Computed values

Task: estimate the LDA result for wurtzstannite copper cadmium germanium sulfide (+1% biaxial strain in the (010) plane).
Answer: V/N 19.3 Å³ per atom
As measured, unstrained Cu2CdGeS4 (Pmn21) has a volume of 19.85 Å³/atom (diffraction).

Task: estimate the PET-OMat-S (machine-learned potential) result for the rhodium lithium gallium germanide Rh4LiGaGe2 (P4/mmm).
Answer: bulk modulus B_0 167 GPa

Q: What does PET-OMat-S (machine-learned potential) give for the niobium oxide Nb4O5 (P4_2/nmc) (-2.4% biaxial strain in the (110) plane)?
A: The energy relative to the unstrained structure is 15.62 meV per atom and the ⟨σ_∥⟩ (tension positive) is -8.553 GPa.

Q: What does SevenNet-l3i5 (machine-learned potential) give for lead selenide (PbSe) (Pm-3m) (at 4 GPa)?
A: The V/N is 25.3 Å³ per atom.
Experiment gives PbSe (Fm-3m) at ambient pressure a volume of 28.45 Å³/atom (120 K, diffraction).

Task: estimate the r²SCAN+D3(BJ) result for Zr2TaS5Te (Cm) (remark: doubtful).
Answer: electronic density of states near the Fermi level (within about 0.2 eV) 0.389 states/eV per atom

Q: What does PBEsol give for CsRbCd2Bi2 (P4mm) (remark: without LO-TO splitting)?
A: The highest phonon wavenumber at q = 0 (without LO–TO splitting) is 123 cm-1.

Q: What does MACE-MPA-0 (machine-learned potential) give for intermetallic Fe4CoPb2 (R-3m)?
A: The second-order elastic constant C44 is 16.80 GPa, the Poisson's ratio (Voigt–Reuss–Hill average) is 0.405, the polycrystalline longitudinal sound velocity is 3.645 km s⁻¹, the transverse acoustic velocity v_T in polycrystalline form is 1.455 km s⁻¹ and the Debye temperature Θ_D from the average sound velocity is 196.9 K.

Task: estimate the SevenNet-0 (machine-learned potential) result for NpF3 (P63/mmc) (remark: without LO-TO splitting).
Answer: highest phonon wavenumber at q = 0 (without LO–TO splitting) 380 cm-1

Task: estimate the mBEEF result for HgGa4As4Se (R3m) (remark: doubtful: it includes the strain energy of another functional's geometry).
Answer: E_form -0.37 eV atom⁻¹

Q: What does LDA give for ZrTiSe3Te (Cm) (-3% biaxial strain in the (100) plane, other dimensions held)?
A: The computed bandgap is 0.00 eV.

Task: estimate the r²SCANh+SOC result for zirconium dichloride (ZrCl2) (Fmm2).
Answer: computed bandgap 1.42 eV

Q: What does GW (G0W0 from r²SCAN) give for the copper gold sulfide Cu3AuS2 (R32) (+4.5% uniaxial strain along [0001], other dimensions held)?
A: The computed lowest direct band-gap energy E_dir is 1.758 eV.

Q: What does WC give for the rubidium strontium tin sulfide Rb2SrSn2S4 (C2/m) (+1% biaxial strain in the (001) plane)?
A: The average electron effective mass is 0.42 m₀.

Q: What does SevenNet-l3i5 (machine-learned potential) give for intermetallic V2Fe3Ni4 (C2/m)?
A: The bulk modulus B_0 is 165 GPa.

Q: What does r2SCAN give for the lead lanthanum selenide PbLa2Se3 (P-3m1)?
A: The E_form is -1.69 eV atom⁻¹.

Q: What does PBE0@PBE give for the lead aluminum zirconium oxide PbAl2ZrO6 (R32)?
A: The computed bandgap is 4.28 eV.